LaYNi4Ga2 in P-6m2 by PBEsol -> formation energy -0.53 eV/atom
Mg3Cd2ZnSe6 in P3m1 by r2SCAN -> volume 26.5 Å^3/atom
Mg2AgAu3Zn10 in Cm by PBEsol -> formation energy -0.16 eV/atom
Sn5GeSe6 in C2/m by r2SCAN -> volume 26.4 Å^3/atom
La4ScGa3O12 in P-1, on the lattice of La4AlGa3O12 by B1WC -> calculated direct gap Eg,dir 6.203 eV
VCo6Ge in P4/mmm, -1.5% biaxial strain in the (001) plane by optB86b-vdW+SOC -> magnetization M 0.54 μ_B/atom
Sb8S9 in R-3m, -1.6% uniaxial strain along [1-100] by r2SCAN+D3(BJ) -> energy difference ΔE with respect to the unstrained lattice 1.263 meV/atom, σ (uniaxial, tension positive) -1.082 GPa
ScTi2AlO6 in R3 by SevenNet-l3i5 (machine-learned potential) -> lowest zone-center optical phonon frequency (negative if imaginary) 174.4 1/cm
CH6BF4N3 in R3m, at 1 GPa by HSE06+D3 (remark: doubtful: the pseudopotential, basis or grid may have caused an error) -> lattice parameter a 7.326 Å, lattice parameter c 8.211 Å, ρ 1.917 g/cc, relative volume change -5.265 %; vs experiment: CH6BF4N3 (R3m) at ambient pressure: a = 7.452, c = 9.105 Å (diffraction)
infinite-layer SrCuO2 by LDA -> volume 12.6 Å^3/atom
Mn3Fe3PtCo in P4mm, +0.75% biaxial strain in the (001) plane by PBEsol (remark: doubtful) -> magnetization M 0.76 μ_B/atom
Sc3CoRh2Pt6 in C2/m, -3.6% biaxial strain in the (001) plane, other dimensions held by HSE06 -> magnetization M 0.26 μ_B/atom
CaFeAs2O6 in R3 by PBEsol -> magnetization M 0.40 μ_B/atom
ScAuSn in Pnma by r2SCAN -> density of states within about 0.4 eV of the Fermi energy 0.545 states/eV per atom, relative energy vs. the P-62m polymorph 16.40 meV/atom
ordered PbHf0.5Ti0.5O3 in I4/mmm by HSE06 -> volume 13.0 Å^3/atom
TaNi3Si5 in Imm2 by MS-PBEl -> density of states within about 0.2 eV of the Fermi energy 0.447 states/eV per atom